DFT results

formula & symmetry & case & functional & remark & result & expt. \\
\hline
HfTiAg & #107 & - & DFT (r2SCAN) & - & D(E) averaged from about 0.2 eV below to about 0.2 eV above E_F 0.417 states/eV per atom; mean magnitude of the group velocity on the Fermi surface 4.482 10⁵ m/s & - \\
Hf3Se4Te2 & #164 & - & rev-vdW-DF2 & - & average volume per atom 26.5 Å^3/atom & - \\
Cd2SSe & #187 & -1.2% biaxial strain in the (0001) plane & hybrid DFT (HSE06) & - & calculated bandgap 0.67 eV & - \\
CuF2 & - & sheet & BLYP & - & calculated bandgap 0.61 eV & - \\
MoCoSi & #216 & - & DFT (PBEsol) & - & D(E) averaged from about 0.2 eV below to about 0.2 eV above E_F 1.410 states/eV per atom; mean magnitude of the group velocity on the Fermi surface 1.846 10⁵ m/s; DOS spin polarization near E_F 28.85 %; G_H 89.44 GPa; Young's modulus (Voigt–Reuss–Hill average) 236.7 GPa; elastic constant C11 341.9 GPa & - \\
Hf3ZrMoWN6 & R3 & -1.2% biaxial strain in the (0001) plane & DFT (r2SCAN) & - & average volume per atom 11.2 Å^3/atom & - \\
Co5Pd3Si2Ge2 & #25 & - & AM05 & - & magnetic moment per atom 0.13 μB/atom & - \\
AgMgHBr2 & #47 & - & DFT (LDA) & - & average volume per atom 19.0 Å^3/atom & - \\
Cd2ZnCl6 & - & two-dimensional structure, +1.2% biaxial strain in its plane & DFT (LDA) & - & electron affinity 3.94 eV & - \\
InGaAl2N4 & #111 & - & r2SCAN+D3(BJ) & - & ε_s 9.4 & - \\
Y4AlGaN6 & #8 & - & SevenNet-l3i5 (machine-learned potential) & - & enthalpy of formation -1.27 eV atom⁻¹ & - \\
SnO & - & two-dimensional structure, +1% biaxial strain in its plane & DFT (PBEsol) & - & strain energy per atom 1.341 meV/atom; mean normal membrane stress (tension positive) 0.740 N/m & - \\
Cu2MnTiS4 & I-42m & - & MACE-MPA-0 (machine-learned potential) & not the ground state & average volume per atom 19.6 Å^3/atom & - \\
SnGeO4 & - & two-dimensional structure, +1.6% uniaxial strain along a shortest lattice vector & PBE+D3(BJ) & - & wavenumber of the lowest-lying optical phonon at the Brillouin zone centre (negative if imaginary) 114.7 cm^-1 & - \\
MnFePt4Al2 & R-3m & - & DFT (PBEsol) & - & density ρ 13.83 g/cm^3; mean nearest-neighbour distance 2.621 Å; a 4.311 Å; c-axis lattice parameter 21.15 Å; mean Fe-site bond distance (CN = 14) 2.809 Å & - \\
TmMn4P2 & #136 & - & DFT (PBE) & - & enthalpy of formation -0.71 eV atom⁻¹ & - \\
Ta2NbN3 & #38 & - & optB86b-vdW & doubtful & D(E) averaged from about 0.2 eV below to about 0.2 eV above E_F 0.051 states/eV per atom & - \\
WRuN2 & #156 & - & DFT (PBE) & - & D(E) averaged from about 0.4 eV below to about 0.4 eV above E_F 0.534 states/eV per atom & - \\
TaMnRhAl & #216 & - & DFT (PBEsol) & doubtful: the gap is so narrow that the bands may be crossed or inverted & calculated bandgap 0.13 eV & - \\
hexagonal La2O3 & - & - & GW (G0W0@PBE) & - & calculated bandgap 5.40 eV & band gap = 6.0 eV \\
CdV2P2O10 & #43 & - & PBE+U & - & a 11.58 Å; unit-cell edge length b 16.26 Å; c-axis lattice parameter 7.277 Å & a = 11.571, b = 15.88, c = 7.138 Å (diffraction, on the paper's own axes) \\
CrWN2 & #187 & - & revPBE & - & D(E) averaged from about 0.2 eV below to about 0.2 eV above E_F 0.750 states/eV per atom; mean magnitude of the group velocity on the Fermi surface 2.657 10⁵ m/s; DOS spin polarization near E_F 46.10 %; largest single-site spin moment (m_max) 1.144 Bohr magnetons & - \\
Cd4SeTe3 & Pmm2 & -4.5% biaxial strain in the (100) plane, other dimensions held & DFT (PBEsol) & - & hole eff. mass (directional harmonic avg.) 0.164 m0; strain energy per atom 46.61 meV/atom; half-trace of the in-plane stress tensor (compression negative) -5.336 GPa & - \\
LiO & P-62m & - & DFT (PBEsol) & - & calculated bandgap 1.89 eV & LiO (P63/mmc): optical gap = 3.0 eV (powder, 295 K, UV/Vis diffuse reflectance) \\
EuPbTe2 & R-3m & -0.8% uniaxial strain along [0001] & DFT (PBE) & - & a 4.659 Å; c-axis lattice parameter 22.67 Å; density ρ 7.180 g/cm^3; mean nearest-neighbour distance 3.281 Å; smallest first-neighbour distance of lead 3.299 Å; longest center-to-vertex distance in the Pb coordination polyhedron 3.299 Å & - \\
Al6P5As & #25 & - & DFT (PBE) & - & average volume per atom 21.3 Å^3/atom & - \\
RhHgPb4 & #97 & +0.75% uniaxial strain along [100] & DFT (r2SCAN) & - & average volume per atom 25.5 Å^3/atom & - \\
CdZnSeTe & Pmm2 & - & PET-OMat-S+D3(BJ) (machine-learned potential) & - & average volume per atom 25.6 Å^3/atom & - \\
CdZn3O4 & #38 & on the lattice of MgZn3O4 & DFT (PBE) & - & effective mass of electrons 0.11 m0 & - \\
RbNiGe3O8 & #5 & - & PBE+U & - & largest single-site spin moment (m_max) 2.130 Bohr magnetons & - \\
MgNi4S6 & R-3 & - & MACE-MPA-0 (machine-learned potential) & - & elastic constant C44 25.65 GPa; Poisson's ratio ν_H in the Hill approximation 0.372; longitudinal sound velocity v_l (polycrystalline) 5.455 km s⁻¹; polycrystalline transverse sound velocity 2.464 km s⁻¹; Debye temperature from elastic constants 335.4 K & - \\
MgZnW2O8 & #3 & - & DFT (PBE) & - & hole eff. mass (directional harmonic avg.) 2.411 m0 & - \\